First-principles data

Within PBE, Ag3Cd3AsP2 (P-6) (remark: doubtful: it includes the strain energy of another functional's geometry) is found to have a ΔHf of 0.12 eV atom⁻¹.
LuCs3Cl3Br3 (R3m) was studied in PBEsol, where its ΔHf equals -2.07 eV atom⁻¹.
Within PBE+U, V3ErLiO8 (P3m1) is found to have a ΔHf of -2.77 eV atom⁻¹.
Within PET-OMAD-S (machine-learned potential), ordered Al0.75Ga0.25N (P63mc) is found to have a ΔHf of -1.27 eV atom⁻¹.
ordered PtSi0.25Ge0.75 (Pm) was studied in revPBE (remark: doubtful: it includes the strain energy of another functional's geometry), where its ΔHf equals -0.50 eV atom⁻¹.
ordered Sn0.2Si0.8 (R-3m) was studied in PBE, where its ΔHf equals 0.13 eV atom⁻¹.
Rh5CrSc2B2 (P4/mbm) was studied in PBE, where its ΔHf equals -0.68 eV atom⁻¹.
Within PBEsol, Y2Sc2GaN5 (R3m) is found to have a ΔHf of -1.55 eV atom⁻¹.
Within PBEsol, La2PtSiO6 (R-3) is found to have a ΔHf of -2.50 eV atom⁻¹.
Within PBE, φ-In2Ag is found to have a ΔHf of -0.04 eV atom⁻¹.
Within PBE, SnInK (F-43m) is found to have a ΔHf of -0.07 eV atom⁻¹.
Ti2BaSrO6 (Fm-3m) was studied in SevenNet-0 (machine-learned potential), where its ΔHf equals -3.15 eV atom⁻¹.
Within r2SCAN, ScGaO3 (Cm) is found to have a ΔHf of -2.88 eV atom⁻¹.
ordered MoS1.5Te0.5 (P-6m2) (P3m1 order with 12% unlike pairs) was studied in LDA (remark: doubtful: it includes the strain energy of another functional's geometry), where its ΔHf equals -0.81 eV atom⁻¹.
HfSn3Se8 (P-4m2) was studied in PBEsol, where its ΔHf equals -0.40 eV atom⁻¹.
ordered Hf0.5Ti0.5Ge (R-3m) was studied in PBE, where its ΔHf equals -0.52 eV atom⁻¹.
Within SevenNet-0 (machine-learned potential), Pb3CuSe2Te2 (Pm) is found to have a ΔHf of -0.34 eV atom⁻¹.
Within PBEsol, SnPbMg2S4 (Cmmm) is found to have a ΔHf of -0.87 eV atom⁻¹.
Within PBEsol, Sn2NiAg5 (Pm) is found to have a ΔHf of -0.01 eV atom⁻¹.
magnesium nickel hydride (Cmmm) was studied in PBEsol, where its ΔHf equals -0.22 eV atom⁻¹.
ordered Ta0.25Nb0.75S2 (P2/m) was studied in PBE+D3(BJ), where its ΔHf equals -1.13 eV atom⁻¹.
Within r2SCAN, FeMn2CSn (P4/mmm) (remark: doubtful) is found to have a ΔHf of 0.00 eV atom⁻¹.
Within LDA, ordered Pt3Sb0.5P0.5 (I4mm) (remark: doubtful: it includes the strain energy of another functional's geometry) is found to have a ΔHf of -0.06 eV atom⁻¹.
Within r2SCAN, SnGe11 (P3m1) (remark: doubtful: it includes the strain energy of another functional's geometry) is found to have a ΔHf of 0.05 eV atom⁻¹.
Within PBE, NiCoHfSi2 (F222) (F222 order) is found to have a ΔHf of -0.74 eV atom⁻¹.
SnSrCa2F8 (P4mm) was studied in LDA (remark: doubtful: it includes the strain energy of another functional's geometry), where its ΔHf equals -3.51 eV atom⁻¹.
Within LDA, CdAu2Pd4Li (Pmmm) is found to have a ΔHf of -0.25 eV atom⁻¹.
FeBi2InO6 (R3) was studied in PBE, where its ΔHf equals -1.16 eV atom⁻¹.
BaLa2CoO5 (P4/mbm) was studied in PBE+U, where its ΔHf equals -3.07 eV atom⁻¹.
Within PBE, ordered Hf0.5Ti0.5O2 (Pmmm) (remark: doubtful: it includes the strain energy of another functional's geometry) is found to have a ΔHf of -3.21 eV atom⁻¹. Experiment gives HfTiO4 (orthorhombic alpha-PbO2 type, disordered, Pbcn) a formation enthalpy of -2034 kJ/mol, or -3.513 eV/atom (powder, 298 K, oxide-melt solution calorimetry with tabulated oxide enthalpies).
Within r2SCAN, ordered Mg0.5Zn0.5O (P-6m2) (remark: doubtful: it includes the strain energy of another functional's geometry) is found to have a ΔHf of -2.29 eV atom⁻¹.
A sheet of Ti2SSe3 was studied in PBEsol, where its ΔHf equals -1.18 eV atom⁻¹.